With DFT-LDA, we obtain for trigonal Ga$_2$Ni$_2$LaMg (space group P$\bar{3}$m1) a DOS near E$_F$ (about ±0.2 eV) of 0.605 states/eV per atom. Calculations on hexagonal Mn$_4$GeC$_2$As (space group P$\bar{6}$m2) with hybrid DFT (HSE06) yield a DOS near E$_F$ (about ±0.2 eV) of 0.372 states/eV per atom, a near-E$_F$ spin polarization of 16.51 % and a largest local magnetic moment (spin contribution) of 3.713 μB. Calculations on Li2SrNb2O7 (space group I4/mmm) (+1% biaxial strain in the (001) plane) with hybrid DFT (HSE06) yield a volume per atom of 11.8 Å³/atom. In the lab, unstrained Li2SrNb2O7 (I4/mmm) shows a volume of 11.76 Å³/atom (diffraction). Calculations on rhombohedral ScGe$_3$S$_6$H$_3$ (space group R3m) with DFT (PBEsol) yield a volume per atom of 22.1 Å³/atom.